[MACE-MPA-0 (machine-learned potential)] tetragonal Hf₂ZrSiO₈ [P4̄m2], at 1.5 gigapascals: mean atomic volume = 10.9 Å³/atom
[LAK] monoclinic HfPtSe₄ [P2/m] (remark: doubtful: it includes the strain energy of another functional's geometry): ΔEf = -0.83 eV atom⁻¹
[DFT-PBEsol] monoclinic Ge₂Si₅ [Cm], at 3 gigapascals: maximum distance from Si to its first-shell neighbors = 2.385 Å, ΔV/V0 = -3.161 %
[DFT-r2SCAN] B2AlAsSb2 [P3m1]: hole effective mass mh* harmonically averaged over directions = 0.230 m₀
[GW (G0W0 from LDA)] tetragonal barium titanate: calculated band gap Eg = 3.39 eV [measured: band gap 3.3 eV (n-type)]
[LAK] trigonal Au₃AgIn [P3m1], -2% (0001) biaxial strain: electronic density of states near the Fermi level (within about 0.2 eV) = 0.300 states/eV per atom
[DFT-PBE] trigonal SnGe₂Se₃ [P3m1]: ΔEf = -0.29 eV atom⁻¹
[GLLB-SC] rhombohedral In₂AlGaO₆ [R3], at 3 gigapascals: calculated lowest direct bandgap = 4.423 eV
[MACE-MPA-0 (machine-learned potential)] cubic NiSc [Pm3̄m], +1.5% (001) biaxial strain: total energy per atom referenced to zero strain = 4.482 meV atom⁻¹, ⟨σ∥⟩ (tension positive) = 2.966 GPa
[DFT (LDA)] orthorhombic InGaAl₂P₄ [Pmm2]: ΔEf = -0.47 eV atom⁻¹
[rSCAN] hexagonal WReTe₄ [P6̄m2]: electronic density of states near the Fermi level (within about 0.2 eV) = 0.534 states/eV per atom
[DFT-PBE] rhombohedral ordered Mg₀.₅Cd₀.₅Te [R3m] (remark: without LO-TO splitting): maximum zone-center phonon frequency (no LO-TO splitting) = 261 cm^-1
[rev-vdW-DF2] SiTeI2 [C2/m] (remark: doubtful): mean atomic volume = 33.7 Å³/atom
[DFT-PBE] SnSSe, two-dimensional (2D) nanosheet, isotropic in-plane strain of +6%: me* = 0.42 m₀
[Tersoff (force field)] Ge5Si7 [Cm], +0.5% biaxial strain in the (001) plane: mean atomic volume = 21.2 Å³/atom
[DFT-PBE] monoclinic Ta₅NbN₃ [Cm], -1% (001) biaxial strain: mean atomic volume = 13.3 Å³/atom
[DFT-PBE] trigonal YGdO₃ [P3m1], +2% uniaxial deformation along [11̄00]: net magnetization = 1.40 μB/atom
[DFT-r2SCAN] monoclinic Sb₂SiWO₈ [Pm] (remark: doubtful: it includes the strain energy of another functional's geometry): ΔEf = -1.94 eV atom⁻¹
[CHGNet 0.3.0 (machine-learned potential)] SbVN₂Cl₂, two-dimensional (2D) nanosheet, isotropic in-plane strain of +1.6%: total energy per atom referenced to zero strain = 3.012 meV atom⁻¹, mean in-plane 2D stress (positive = tensile) = 1.631 N/m
[HSE06@PBE] rhombohedral MgZn₂O₃ [R3], at 5 gigapascals: calculated lowest direct bandgap = 3.424 eV [measured: MgZn2O3 (alloy, P63mc): band gap 3.99 eV (film, optical transmission)]
[GFN1-xTB (tight binding)] InGa2Al2P5 [R3m]: K0 = 70 GPa
[GFN1-xTB (tight binding)] orthorhombic ordered Hf₀.₂₅Ti₀.₇₅O₂ [C222], +2.25% uniaxial deformation along [100] (remark: doubtful): me* = 1.23 m₀
[SCAN] cubic Zn₂AgAl [F4̄3m], same cell size and shape as Li₂AgAl: electronic density of states near the Fermi level (within about 0.2 eV) = 0.342 states/eV per atom, mean Fermi velocity ⟨vF⟩ = 11.46 10⁵ m/s
[DFT-PBEsol] hexagonal ZrWC₂ [P6̄m2], +2.4% (0001) biaxial strain: calculated band gap Eg = 0.00 eV
[DFT-PBEsol] InNbC2 [P63mc] (remark: doubtful): mean atomic volume = 15.0 Å³/atom
[DFT-PBE] tetragonal ZrMoS₅ [I4mm], at 6 gigapascals: mean atomic volume = 23.5 Å³/atom
[DFT-r2SCAN] orthorhombic HfZrTi₂Si₄ [Pmmm]: maximum distance from Ti to its first-shell neighbors = 2.948 Å
[DFT-PBEsol] cubic CaMg₄Sc [F4̄3m]: mean atomic volume = 25.1 Å³/atom
[DFT (LDA)] triclinic MnAlO₃ [P1̄]: net magnetization = 0.00 μB/atom
[DFT-PBEsol] ScAl3O6 [P-3m1]: mean atomic volume = 9.7 Å³/atom
[DFT-r2SCAN] hexagonal manganese phosphide (MnP) [P6₃/mmc] (remark: not the ground state): theoretical density = 5.088 g cm⁻³, average nearest-neighbor distance = 2.412 Å, lattice constant a = 3.463 Å, lattice parameter c = 5.399 Å, average distance from the P site to its 6 nearest neighbors = 2.412 Å [measured: MnP (Pnma): density 5.71 g/cm³]
[DFT-PBE] Zr2Rh2BiSb [R3m], +1.5% uniaxial strain along [0001], other dimensions held: total energy per atom referenced to zero strain = 2.801 meV atom⁻¹, uniaxial normal stress (compression negative) = 2.905 GPa